Simulation summary

## Nb3Mo3Co7 (R3m, no. 160), -2% uniaxial strain along [0001]
MACE-MPA-0 (machine-learned potential) results
volume per atom: 13.0 Å³ per atom

## Ge3SiO8 (C2/m), +2% uniaxial strain along [001], other dimensions held
r²SCAN results
electron effective mass: 0.30 m0

## high-temperature clinoenstatite (MgSiO3)
PBE0@PBE results
computed min. direct gap: 7.280 eV
measured: MgSiO3 (enstatite, Pbca): band gap 8.8 eV (300 K, normal-incidence specular reflectance)

## TiAgAl2 (P4/mmm, no. 123), at 1.5 GPa
SevenNet-0 (machine-learned potential) results
remark: without LO-TO splitting
maximum zone-center phonon frequency (no LO-TO splitting): 287 cm^-1

## 15R-ZnS, -2.4% uniaxial strain along [11-20]
PBEsol results
volume per atom: 19.0 Å³ per atom
measured: unstrained ZnS (15-layer polytype, R3m): volume 19.85 Å³/atom (diffraction)

## zinc blende SnC (F-43m, no. 216)
PBEsol results
volume per atom: 16.0 Å³ per atom

## Ca4P2O (I4/mmm, no. 139)
HSE06@PBE results
computed electronic band gap: 2.21 eV

## CaRh2 (Fd-3m), at 7.5 GPa
PET-OMat-S (machine-learned potential) results
volume per atom: 17.1 Å³ per atom

## ordered NiGe0.5Si0.5 (Pmc21, no. 26), -1.5% biaxial strain in the (001) plane
PBEsol results
DOS within ~0.2 eV of EF: 0.263 states/eV per atom

## VFe2Al (Fm-3m, no. 225)
HSE06 results
computed electronic band gap: 1.23 eV

## WMoS2Se2 (Cm), +1.2% shear strain between [010] and [001]
PBE+D3(BJ) results
lowest ω_opt(Γ) (< 0 if imaginary): 117.4 cm^-1
average high-frequency dielectric constant: 13.32
isotropically averaged refractive index n(λ → ∞): 3.650

## rock-salt InN (Fm-3m)
PBEsol results
remark: doubtful
DOS within ~0.4 eV of EF: 0.029 states/eV per atom

## ZrSSe (C2/m)
PBE+D3(BJ) results
computed min. direct gap: 0.196 eV

## V6Cu2CO (P4/mmm, no. 123), +3% biaxial strain in the (001) plane, other dimensions held
PET-OMAD-S (machine-learned potential) results
energy relative to the unstrained structure: 29.14 meV/atom
average in-plane normal stress (+ tensile, − compressive): 12.47 GPa

## ZrTaSnS6 (P3m1, no. 156), at 4 GPa
r²SCAN results
DOS within ~0.2 eV of EF: 0.248 states/eV per atom

## Hf3Nb3CrN7 (Cm, no. 8), +1.5% biaxial strain in the (010) plane
PBE results
DOS within ~0.4 eV of EF: 0.343 states/eV per atom

## Al2SbAs (P-4m2)
r²SCAN results
remark: without LO-TO splitting
maximum zone-center phonon frequency (no LO-TO splitting): 364 cm^-1

## B2 CsBr
PBEsol results
lattice constant a: 4.247 Å
crystallographic density Dx: 4.614 g/cc
mean NN distance: 3.678 Å
shortest Br nearest-neighbour distance: 3.678 Å
first-shell Br bond distance (max.): 3.678 Å
measured: a = 4.29 Å (cubic CsCl type, quoted experimental value), density 4.44 g/cm³ (CsCl type, 293 K)

## RuPdTiSi6 (P3m1, no. 156)
MACE-MPA-0 (machine-learned potential) results
bulk modulus B: 106 GPa

## ordered Bi2Se0.5Te2.5, two-dimensional structure, +1% uniaxial strain along a shortest lattice vector
PBE results
remark: doubtful
electron affinity χ: 4.75 eV

## MnP-type NiSi (Pnma, no. 62)
PBEsol results
volume per atom: 11.8 Å³ per atom
measured: volume 12.10 Å³/atom (diffraction)

## hcp In
MACE-MPA-0 (machine-learned potential) results
lowest ω_opt(Γ) (< 0 if imaginary): 18.83 cm^-1

## BaSrTi2O6 (I4mm, no. 107), -1.2% biaxial strain in the (001) plane
r²SCAN results
lattice constant a: 5.521 Å
lattice constant c: 8.102 Å
crystallographic density Dx: 5.603 g/cc
mean NN distance: 2.074 Å
shortest O nearest-neighbour distance: 1.859 Å
first-shell O bond distance (max.): 2.192 Å

## rhombohedral GaF3
GW (G₀W₀@PBE) results
computed min. direct gap: 9.107 eV
measured: band gap 9.6 eV (rhombohedral)